{"compound": "ordered Fe5Sn0.5Si0.5", "space_group": "C2/m, no. 12", "method": "GGA-PBEsol", "V/N [Å^3/atom]": 11.5}
{"compound": "C3H7PO2", "space_group": "P-1, no. 2", "system": "4 GPa", "method": "HSE06+D3", "V/N [Å^3/atom]": 8.3}
{"compound": "Cs4BeAsP", "space_group": "R3m", "method": "WC", "V/N [Å^3/atom]": 40.2}
{"compound": "Mn2PbHgTe4", "space_group": "C2/m, no. 12", "method": "GGA-PBEsol", "V/N [Å^3/atom]": 26.0}
{"compound": "SnAuBa", "space_group": "P63/mmc, no. 194", "method": "PET-OMat-S (machine-learned potential)", "V/N [Å^3/atom]": 33.0}
{"compound": "Co3Ru2Si10", "space_group": "R-3m, no. 166", "system": "10 GPa", "method": "GGA-PBEsol", "V/N [Å^3/atom]": 12.8}
{"compound": "open-framework Si (Si24)", "system": "uniaxial strain ∥ [001]: -0.8%", "method": "HSE", "V/N [Å^3/atom]": 21.4, "measured": "unstrained Si (Fd-3m): volume 20.02 Å³/atom (300 K, diffraction)"}
{"compound": "C17H22B10", "space_group": "P-1, no. 2", "system": "1 GPa", "method": "optPBE-vdW", "V/N [Å^3/atom]": 8.7, "measured": "C17H22B10 (P-1) at ambient pressure: volume 9.63 Å³/atom (293 K, diffraction)"}